Simulation summary

monoclinic hafnium tantalum selenide HfTaSe4 [C2/m]
functional: PBE+D3(BJ)
a-axis lattice constant: 13.65 Å
unit cell dimension b: 3.559 Å
lattice constant c: 6.196 Å
density ρ: 8.345 g/cm^3
average distance from each atom to its closest neighbor: 2.613 Å
conventional unit cell angle β: 116.8 deg

orthorhombic B2CTa3 [Amm2], at the lattice parameters of Ta3CN2
functional: r²SCAN+rVV10
electronic density of states near the Fermi level (within about 0.4 eV): 0.420 states/eV per atom

orthorhombic ordered Hf0.25Ti0.75O2 [Amm2], at the lattice parameters of HfZr3O8
functional: PBEsol
average distance from each atom to its closest neighbor: 1.949 Å
mean Ti-site bond distance (CN = 4): 1.953 Å

tetragonal hafnium titanium niobium nitride HfTi3Nb2N6 [P4/mmm]
functional: rev-vdW-DF2
calculated energy band gap: 0.00 eV

CaSc2Sn2 [P4mm], at 8 GPa
functional: HSE06
calculated energy band gap: 0.00 eV

perovskite potassium nickel trifluoride [Pm-3m], biaxially strained by +1.6% in the (001) plane, cell otherwise fixed
functional: RPBE
remark: doubtful
lowest q = 0 optical phonon frequency ν_opt (minus sign if imaginary): 122.5 cm-1

w-BN [P63mc]
functional: PBE+D3(BJ)
average ε∞: 4.545
measured: BN (cubic): electronic permittivity 4.5 (polycrystal, 298 K, hot-pressed compact of crystallites, infrared reflectivity oscillator analysis)

tetragonal AlB3N4 [P-4m2], (110) biaxial strain, ε = -3%
functional: r²SCAN
electron band mass: 0.38 m₀

wurtzite cadmium selenide [P63mc], under an applied pressure of 2 GPa
functional: LDA
ΔV/V: -3.141 %

cubic Pt-Cd compound PtCd2 [Fm-3m]
functional: PBE
incompressibility: 81 GPa

HfTiGeSi3 [C2], -1.6% biaxial strain in the (010) plane
functional: PET-OMat-S (machine-learned potential)
E_strained − E_unstrained: 8.997 meV per atom
average in-plane stress (σxx + σyy)/2 (tensile > 0): -5.940 GPa

monoclinic GePtSi3Ti3 [Pm]
functional: PET-OMat-S (machine-learned potential)
incompressibility: 124 GPa

silicon-XII, under uniaxial strain of +1% in the [0001] direction
functional: PBEsol
E_strained − E_unstrained: 0.709 meV per atom
uniaxial stress (+ tensile, − compressive): 1.235 GPa

monoclinic ClH2NNa2 [Pm]
functional: PBE+SOC
remark: doubtful: it includes the strain energy of another functional's geometry
E_f: -0.65 eV/atom

rhombohedral ordered Sc0.75Al0.25N [R-3m]
functional: PET-MAD-S 1.6 (machine-learned potential)
volume: 10.5 Å3/atom

orthorhombic ordered Zr0.25Ti0.75O2 [C222], under uniaxial strain of -0.8% in the [001] direction
functional: PBE
a-axis lattice constant: 5.467 Å
unit cell dimension b: 10.04 Å
lattice constant c: 5.412 Å
density ρ: 4.056 g/cm^3
average distance from each atom to its closest neighbor: 1.954 Å
minimum distance from Ti to its nearest neighbors: 1.926 Å

monoclinic Hf3S6Se2Zr [Pm], (001) biaxial strain, ε = +1.5%
functional: PBE+D3(BJ)
calculated energy band gap: 0.63 eV

trigonal CdS3Se3Zn5 [P3m1]
functional: PBE
volume: 22.7 Å3/atom

Ge2SnTiO6 [Pmm2]
functional: HSEsol
calculated min. direct gap: 3.017 eV

orthorhombic AgSTeY [Pmm2], (001) biaxial strain, ε = +2%
functional: WC
remark: doubtful: the gap is so narrow that the bands may be crossed or inverted
calculated energy band gap: 0.11 eV

monoclinic ordered Zr0.25Ti1.75N [Cm], (001) biaxial strain, ε = -2%
functional: PBEsol
volume: 12.3 Å3/atom

Fe4GeSi3 [R3], +3% biaxial strain in the (0001) plane
functional: PBE
volume: 11.9 Å3/atom

trigonal potassium thallium iodide KTlI2 [P-3m1]
functional: GW (G0W0 from LDA)
calculated energy band gap: 4.38 eV

K3TeF [Pm-3m], -2.4% biaxial strain in the (001) plane
functional: PBE+D3
remark: doubtful
volume: 27.9 Å3/atom

rhombohedral AlAsGaSb [R3m]
functional: PBE+D4
volume: 25.7 Å3/atom

trigonal ordered Mg0.75Zn0.25Se [P3m1]
functional: PBEsol
remark: doubtful: it includes the strain energy of another functional's geometry
E_f: -1.06 eV/atom

hexagonal sodium antimonide [P63/mmc], (0001) biaxial strain, ε = +0.75%
functional: WC
mh* (harmonic average over directions): 0.186 m₀
E_strained − E_unstrained: 0.583 meV per atom
average in-plane stress (σxx + σyy)/2 (tensile > 0): 0.409 GPa

hexagonal ordered InSe0.5S0.5 [P-6m2], -1.5% strain along the [11-20] axis, no transverse cell relaxation
functional: HSE06
calculated energy band gap: 1.25 eV

trigonal S7SeSnW3 [P3m1], at the lattice parameters of W3VS7Se
functional: r²SCAN
electronic density of states near the Fermi level (within about 0.4 eV): 0.099 states/eV per atom

orthorhombic Fe-Ni-Cd-Zn compound FeNiCdZn [Pmm2], biaxially strained by +2.4% in the (001) plane, cell otherwise fixed
functional: PBE
average distance from each atom to its closest neighbor: 2.654 Å
minimum distance from Ni to its nearest neighbors: 2.567 Å
distance from Ni to its farthest first-shell neighbor: 2.988 Å

trigonal PbS2SeZn2 [P3m1]
functional: PET-MAD-S 1.6 (machine-learned potential)
remark: without LO-TO splitting
highest Γ-point phonon frequency: 312 cm-1

InI [Pm-3m]
functional: LDA
volume: 33.0 Å3/atom
measured: InI (Cmcm): volume 37.20 Å³/atom (diffraction)